First-principles data

| Crystal | Space group | System | expt. | Method | Remark | Result |
|---|---|---|---|---|---|---|
| InMg2PN4 | Pmn21, orthorhombic | germanium replacing indium, substitution level 1/8 | - | PBEsol+D3 | - | cell spin magnetic moment 0.926 Bohr magnetons; largest local magnetic moment (spin contribution) 0.281 Bohr magnetons |
| SnGe4S2Se3(11-20) surface | R3m, rhombohedral | t_film = 7.8 Å | - | r2SCAN meta-GGA | doubtful: the cells may differ in a second way, such as a distortion that only some of them made, so their differences needn't come from the stated change | conduction band minimum below the vacuum level 4.0 eV |
| TiHf2GeO8 | P2/m, monoclinic | niobium replacing hafnium, substitution level 1/4 | - | PET-OMat-S (machine-learned potential) | - | substitution energy 3.1 eV |
| Sn3Si13 | Cm, monoclinic | neutral tin antisite on the silicon site (site 3 of 13), 48-atom cell, Sn-rich growth conditions | - | r2SCAN meta-GGA | doubtful: it includes the strain energy of another functional's geometry | E_form 0.3 eV |
| CuAlSe2 | P42/m | (101) surface, 4.2 Å film | bulk CuAlSe2 (chalcopyrite, I-42d): band gap = 2.65 eV (110 K) | DFT (PBEsol) | - | theoretical smallest valence-to-conduction band gap at the same k-point 1.631 eV |
| NbBiO4 | P-1, triclinic | platinum replacing bismuth (7-fold site), 25% Pt doping | - | DFT-LDA | - | cell spin magnetic moment 0.999 Bohr magnetons; largest local magnetic moment (spin contribution) 0.469 Bohr magnetons |
| Al3Pd2RhHf3 | P-62m, hexagonal | - | - | r2SCAN meta-GGA | - | density of states N(E) averaged over approximately E_F ± 0.2 eV 0.511 states/eV per atom |
| ZnMgO2 | Pmc21, orthorhombic | neutral oxygen vacancy (site 1 of 2), calculated in a cell of 32 atoms | ZnMgO2 (alloy, P63mc): band gap = 4.5 eV (film) | HSE06@PBE | - | theoretical widest DOS gap near the Fermi level E_F 3.210 eV; theoretical electronic gap between occupied and empty levels 3.210 eV |
| CuCa3N2O(110) surface | P4/mmm, tetragonal | t_film = 9.8 Å | - | DFT (PBEsol) | - | density of states N(E) averaged over approximately E_F ± 0.2 eV 0.584 states/eV per atom |
| beta-SnLi | I41/amd, tetragonal | - | - | MGGAC | - | density of states N(E) averaged over approximately E_F ± 0.4 eV 0.229 states/eV per atom |
| MgZrSi2O7 | C2 | neutral Si vacancy, 33-atom cell, from the pure elements | - | MACE-MPA-0+D3(BJ) (machine-learned potential) | - | E_form 14.4 eV |
| PbO2 | Pnma, orthorhombic | tungsten replacing lead, substitution level 1/8 | - | r2SCAN meta-GGA | - | substitution energy -5.7 eV |
| Ni2PdMn | P4/mmm, tetragonal | neutral manganese vacancy, calculated in a cell of 32 atoms | - | DFT (PBEsol) | - | density of states N(E) averaged over approximately E_F ± 0.4 eV 1.238 states/eV per atom; spin polarization near E_F 1.03 %; cell spin magnetic moment 34.86 Bohr magnetons; largest local magnetic moment (spin contribution) 3.500 Bohr magnetons |
| Zn3AgRh2 | P4/mmm, tetragonal | - | - | DFT (PBEsol) | without LO-TO splitting | top zone-centre optical mode 225 1/cm |
| ZnAg4 | C2/m, monoclinic | gold replacing silver (next to 8 Ag and 4 Zn), substitution level 1/28 | - | r²SCAN+SOC | doubtful: it includes the strain energy of another functional's geometry | substitution energy -0.4 eV |
| La2GaSi3 | Fmmm | - | - | r²SCAN+SOC | - | density of states N(E) averaged over approximately E_F ± 0.4 eV 0.567 states/eV per atom |
| RbAu2PSe4 | I222 | (010) surface, 12.0 Å film | - | r2SCAN meta-GGA | - | VBM depth below vacuum 5.4 eV |
| Zn5CdSSe5 | Cm, monoclinic | neutral sulfur antisite on the selenium site (site 5 of 5), supercell size: 36 atoms, reference: pure elements | - | r2SCAN meta-GGA | - | E_form -0.2 eV |
| AlGa4As5(010) surface | Cm, monoclinic | t_film = 4.0 Å | Al0.2Ga0.8As (alloy, F-43m): band gap = 1.76 eV (film, low temperature, -400 mV bias, photocurrent onset) | HSE06@PBE | - | theoretical bandgap energy 2.3 eV |
| Ni3CuAl6 | P3m1 | - | - | HSE06 hybrid DFT | - | density of states N(E) averaged over approximately E_F ± 0.4 eV 0.178 states/eV per atom |
| W7Ni6 | R-3m | (10-11) surface, 8.1 Å film | - | r²SCAN+rVV10 | - | density of states N(E) averaged over approximately E_F ± 0.2 eV 0.947 states/eV per atom |
| AlGa2P2As | P3m1, trigonal | - | - | HSE06 hybrid DFT | - | theoretical widest DOS gap near the Fermi level E_F 2.001 eV; theoretical electronic gap between occupied and empty levels 2.001 eV |
| Ga2NiSc(010) surface | Cmcm, orthorhombic | t_film = 4.7 Å | - | DFT (PBEsol) | - | surface energy per unit area 1.5 J/m^2 |
| GaSe | P-6m2 | Bi substituting for Ga (site 1 of 2), 1 in 16 | - | vdW-DF | doubtful: it includes the strain energy of another functional's geometry | substitution energy 2.2 eV |